Formula; Symmetry; Case; Method; Remark; Result; lab value
orthorhombic Mg1 Nb2 O4; Pnnm; -; PBE; -; calculated smallest direct gap 1.46 eV; -
trigonal Cl5 Fe3 I1; P31m; -; r2SCAN+rVV10; -; ΔHf -1.00 eV atom⁻¹; -
hexagonal B1 Ga3 Zr5; P6₃/mcm; -; r2SCAN; -; "calculated density 6.77 g/cm³; E_hull (compound itself excluded from the hull) 21 meV per atom; cohesive energy 5.47 eV atom⁻¹; DOS at the Fermi level 0.68 per eV per atom"; -
orthorhombic Lu1 Pt1 Si2; Immm; -; PBE; -; cell volume per atom 17.6 Å³ per atom; -
TlCuRe2O8; P-3m1; -; r2SCAN+rVV10; -; cell volume per atom 17.0 Å³ per atom; -
orthorhombic Ge1 Nd1 Pt1; Imm2; -; PBE; 4f moments left out; net magnetization 0.00 μB per atom; -
tetragonal Au4 Li2 Na1; I4/mmm; -; r2SCAN; -; net magnetization 0.00 μB per atom; -
rhombohedral O8 Pb3 Zr1; R-3; -; r2SCAN; -; cell volume per atom 12.6 Å³ per atom; -
hexagonal B1 Co3 Ni3 P2; P-62m; -; r2SCAN; -; ΔHf -0.35 eV atom⁻¹; -
tetragonal B2 Ta3; P4/mbm; -; PBE; -; "rigidity modulus 186 GPa; E-modulus 452 GPa"; -
Rb3Mn2Cl7; I4/mmm; -; r2SCAN+U+rVV10; -; ΔHf -1.99 eV atom⁻¹; -
C6H3N2Cl; P1; -; r2SCAN+D4; -; ΔHf 0.25 eV atom⁻¹; -
Hg4SiS6; Cc; -; r2SCANh; -; cell volume per atom 23.7 Å³ per atom; volume 22.96 Å³/atom (diffraction)
orthorhombic Cu2 Mg2 Si1 Zn1; Cmcm; -; r2SCAN; -; "calculated density 5.13 g/cm³; E_hull (compound itself excluded from the hull) 15 meV per atom; cohesive energy 3.09 eV atom⁻¹; DOS at the Fermi level 0.16 per eV per atom"; -
hexagonal Be1 Si1 Ti1; P-6m2; -; PBE; -; cell volume per atom 12.7 Å³ per atom; -
tetragonal Cu1 O6 Sb1 Sr2; I4/m; -; r2SCAN; -; net magnetization 0.00 μB per atom; -
hexagonal Be3 Ir2 Lu1; P6/mmm; -; r2SCAN; -; cell volume per atom 13.5 Å³ per atom; -
cubic Bi1 Na1 Pt1; P2₁3; -; r2SCAN; -; ΔHf -0.27 eV atom⁻¹; -
K2NaYBi2; Ibam; -; r2SCAN+rVV10; -; ΔHf -0.73 eV atom⁻¹; -
LiYSiO4; Cc; -; r2SCAN; -; "calculated density 4.03 g/cm³; E_hull (compound itself excluded from the hull) 34 meV per atom; cohesive energy 6.34 eV atom⁻¹"; -
monoclinic Ba1 S4 Sn2; C2; -; r2SCAN; -; ΔHf -1.04 eV atom⁻¹; -
tetragonal Ag2 Ba1 Te2; I4/mmm; -; r2SCAN; -; calculated band gap 1.23 eV; -
cubic Ba2 Fe1 O6 Os1; Fm-3m; -; r2SCAN with spin-orbit coupling, self-consistent; -; "magnetic anisotropy constant K (r²SCAN, self-consistent) 7.45 MJ/m³; MCA energy per magnetic atom calculated self-consistently with r²SCAN 3.027 meV"; -
rhombohedral Ag15 Gd4 In5; R3m; -; r2SCAN; the magnetic order is undecided; "largest site-resolved magnetic moment 7.30 Bohr magnetons; magnitude of the spin polarisation of the Fermi-level density of states 55 %; energy of the lowest non-ferromagnetic order relative to the ferromagnetic state 0.0 meV per magnetic atom"; -
CuMn2F6; Cmmm; double counting: following, kelvin: 600; PBEsol+DMFT at 600 K, paramagnetic; -; "DMFT bandgap Eg in the PM phase 5.2 eV; DMFT long-time local moment along one axis in the paramagnetic state, maximum over sites 4.9 Bohr magnetons; largest single-axis instantaneous local moment from dynamical mean-field theory 4.91 Bohr magnetons"; -
orthorhombic Co1 H1 O2; Fdd2; -; r2SCAN+rVV10; -; cell volume per atom 6.7 Å³ per atom; Co1 H1 O2 (P63/mmc): volume 7.77 Å³/atom (diffraction)
tetragonal Ba1 F4 Tl2; I4/mmm; -; PBE; -; ΔHf -2.66 eV atom⁻¹; -
orthorhombic P4 Sr3; Fdd2; -; r2SCAN; -; electronic part of the relative permittivity at the r²SCAN level 8.25; -
tetragonal Cu1 In5 Po8; P-42m; -; r2SCAN+rVV10; -; cell volume per atom 36.8 Å³ per atom; -
tetragonal Cs1 Fe1 Te2; I-4m2; -; r2SCAN linear response, Monte Carlo; -; T_N (linear response) 428 K; -
monoclinic As8 Fe1 O24 Pb3; P2/m; -; r2SCAN+U+rVV10; the magnetic order is undecided; net magnetization 0.11 μB per atom; -
beta-ReCl₄; P2/c; -; r2SCAN; -; ΔHf -0.84 eV atom⁻¹; -